- ordered SnSe₀.₅S₀.₅ (Pmc2₁, orthorhombic): r2SCAN+rVV10 formation energy -0.49 eV per atom
- Y₅Pt₂O₁₂ (C2/m, monoclinic): r2SCAN meta-GGA formation energy -2.80 eV per atom
- Cu₂HfGa (P6₃/mmc, hexagonal): r2SCAN meta-GGA formation energy -0.33 eV per atom
- Mg₂CdSeS₂ (Cmc2₁, orthorhombic): DD-RSH-CAM with spin-orbit coupling calculated excess of the least direct gap over the band gap by DD-RSH-CAM 0.00 eV
- NaInSe2 (I-42d), (211) surface: r2SCAN+rVV10 surface energy 0.52 J/m²
- lithium iron nitride (Ibam, orthorhombic): r2SCAN meta-GGA magnetic moment 0.00 μB per atom
- HfRh2Sn2 (I4/mmm): r2SCAN meta-GGA volume 19.7 Å³ per atom
- Ag3Cu3P2S8 (P1), W on Ag's site: r2SCAN, against HSE06's band edges defect's donor level, below the conduction-band bottom 1.30 eV, defect's acceptor level, above the valence-band top 1.03 eV, defect's deepest level, from the nearer band edge 1.03 eV
- Gd₂ZrO₅(010) surface (Pnma, orthorhombic): r2SCAN meta-GGA surface energy 1.11 J/m²
- Ac₆IrO₁₂ (R3̄, rhombohedral): r2SCAN meta-GGA largest atomic moment 1.22 μB, magnetisation 0.00 T, lead of parallel spins over the best other order -2 meV per magnetic atom
- Bi₂SnSe₄ (R3̄m, rhombohedral): r2SCAN meta-GGA magnetic moment 0.00 μB per atom
- Y₃Mg₂CrS₈ (R3̄m, rhombohedral): r2SCAN meta-GGA formation energy -1.90 eV per atom
- Zr₂Cu₂In(210) surface (P4₂/mnm, tetragonal): r2SCAN meta-GGA surface energy 1.82 J/m²
- Cd₂Ge₂As₃N (C2, monoclinic): r2SCAN+rVV10 shear modulus 33 GPa, Young's modulus 86 GPa
- Ti₂Ga (P6₃/mmc, hexagonal): r2SCAN meta-GGA magnetic moment 0.25 μB per atom
- Ni2PtSi4 (C2/m): r2SCAN meta-GGA volume 13.5 Å³ per atom
- VSe5 (P-1): r2SCAN+rVV10 density 5.01 g/cm³, cohesive energy 3.47 eV/atom
- antimony(III) telluride (P3̄m1, trigonal): r2SCAN+D4 formation energy -0.13 eV per atom; vs experimental value: Sb2Te3 (rhombohedral, R-3m): formation enthalpy -56.5 kJ/mol (298 K)
- DyCoSi (Pnma): r2SCAN meta-GGA elongation of the equilibrium shape 1.29, flatness of the equilibrium shape 1.006, share of the equilibrium shape on its main form of face 45 %, mean surface energy of the equilibrium shape 1.43 J/m², formation energy of a 5 nm particle -0.497 eV per atom, sphericity of the equilibrium shape 0.92
- LiY₃Zn₂(011̄1) surface (P3̄m1, trigonal): r2SCAN meta-GGA surface energy 1.09 J/m²
- La₃Ni₂Ga₂ (Pbcm, orthorhombic): r2SCAN meta-GGA bulk modulus 66 GPa
- Mn11Ge8 (Pnma), (001) surface: RPBE adsorption energy of H by RPBE -0.48 eV, adsorption energy of OH by RPBE -0.79 eV, adsorption energy of H less that of OH by RPBE 0.30 eV
- Ta₃ZnN (Cmcm, orthorhombic), neutral point defect V(N), in the nitrogen-rich limit: r2SCAN meta-GGA formation energy 3.33 eV
- dinickel boride(101) surface (I4/mcm, tetragonal), spin-paired calculation: r2SCAN meta-GGA work function 4.89 eV
- cadmium tetrabromoaluminate (Pc, monoclinic): a hybrid's calculation of manganese's light (HSE06 ΔSCF on r2SCAN+U's structure, scaled to measurement) energy of Mn²⁺'s emission 2.08 eV
- K₂Mn₃I₈ (R3̄m, rhombohedral): r2SCAN+U+rVV10 formation energy -1.07 eV per atom
- Li₂GeVO₅ (P4/nmm, tetragonal): r2SCAN+U formation energy -2.31 eV per atom
- tetragonal SrHfO3 (I4/mcm): an estimate of Ce³⁺'s light (r2SCAN+U ΔSCF and a learned potential's force constants) estimated Stokes shift of Ce³⁺ 0.23 eV, estimated width of each of Ce³⁺'s two emission bands at 300 K 190 meV
- Ag₈Zn₄Sc₃MoF₂₈(101) surface (Pm, monoclinic): r2SCAN meta-GGA surface energy 0.45 J/m²
- Ni2Si3 (P63/mmc), (20-25) surface, no spin: r2SCAN meta-GGA work function 4.57 eV
- perovskite erbium chromite: HSE06 hybrid DFT (remark: 4f levels left out) calculated band gap 4.44 eV; vs experimental value: band gap 3.28 eV (powder, UV-Vis diffuse reflectance)
- Ba₂LaBiO₆ (C2/m, monoclinic): HSE06 hybrid DFT volume 16.9 Å³ per atom